First-principles data

crystal; symmetry; case; theory; remark; volume per atom [Å³/atom]; experimental value
Cu3AsS4; Pmn21; +1.6% biaxial strain in the (001) plane; PET-MAD-S 1.6 (machine-learned potential); -; 19; unstrained Cu3AsS4 (Pmn21): volume 18.27 Å³/atom (diffraction)
TaSi₅C₅Sn; P3; [112̄0] axis strained uniaxially by +3%; PET-OMat-S (machine-learned potential); -; 13; -
face-centered cubic Al; -; -; DFT-r2SCAN; -; 16; volume 16.60 Å³/atom (diffraction)
AsCl3; P212121; -3% uniaxial strain along [001]; rev-vdW-DF2; -; 27; -
Mg₂YNi₉; R3̄m; -; DFT-PBE; -; 13; -
Al₂O₃; Cmc2₁; -; DFT-PBEsol; -; 13; Al2O3 (R-3c): volume 8.47 Å³/atom (diffraction)
Cd3ZnS4; Cm; -2.4% uniaxial strain along [100]; optB88-vdW; -; 24; -
In₂Al₂PAs₃; R3m; -; CHGNet 0.3.0 (machine-learned potential); -; 21; -
VW₂GeSi₅; I4mm; -; PW91; -; 14; -
PtNi₃GeSi₃; Pm; -; MACE-MPA-0 (machine-learned potential); -; 13; -
CsRbAgInBr₆; F4̄3m; -; PET-MAD-S 1.6 (machine-learned potential); -; 33; -
PtNiAgCu₅; Pmm2; [001] axis strained uniaxially by +1.5%; SevenNet-0 (machine-learned potential); -; 13; -
Ge₂Sb₂Se₂Te₃; Cm; -0.75% (100) biaxial strain; SevenNet-l3i5 (machine-learned potential); -; 30; -
CdMgSTe; R3m; -; TPSS; -; 29; -
ZrSi3O8; P-4m2; +3% biaxial strain in the (001) plane; DFT-PBEsol; -; 20; -
WMo3N2; Imm2; +1.5% biaxial strain in the (001) plane; PET-OMat-S (machine-learned potential); -; 12; -
Ba4PbTi5O15; P4/mmm; -; MACE-MPA-0 (machine-learned potential); -; 13; -
Li₇Mg; P6̄m2; -; DFT-r2SCAN; doubtful: the k-mesh, or the interpolation on it, may be too coarse; 21; -
AlB3As4; Imm2; at 1.5 GPa; DFT (LDA); -; 15; -
Bi₄Te₃SSe₂; Pm; [001] axis strained uniaxially by -3%; PET-MAD-S 1.6+D3(BJ) (machine-learned potential); -; 31; -
WTi₂VS₈; Cmm2; +3.6% (001) biaxial strain; GFN1-xTB (tight binding); doubtful: it relaxed to a cell whose proportions differ from the given one's by over 8%; 19; -
PtPdGa₂; P4/mmm; -; AM05; -; 14; -
FeNi₂O₄; Fd3̄m; +0.5% (001) biaxial strain; DFT-PBEsol; doubtful; 9; -
PbZnS₂; R3̄m; under 6 GPa pressure; DFT-PBE; -; 20; -
Al₄Se₃S; P3m1; -3% (0001) biaxial strain; MACE-MPA-0+D3(BJ) (machine-learned potential); -; 23; -
RbKTiCl6; F-43m; -0.5% uniaxial strain along [001]; DFT-PBE; -; 29; -
Tb₅NiSb₉; P4/n; -; DFT-PBE; -; 27; -
CaPbAl₄S₈; P422; -; DFT-PBE; -; 23; -
VNbCN; P-6m2; -; DFT-r2SCAN; -; 12; -
Ba₃Fe₂O₆; I4/mmm; -; DFT (LDA); -; 15; -
CaMgPI; R3m; -; DFT-PBE; -; 27; -
Ru2GeSi; P21; -; DFT-PBEsol; -; 13; -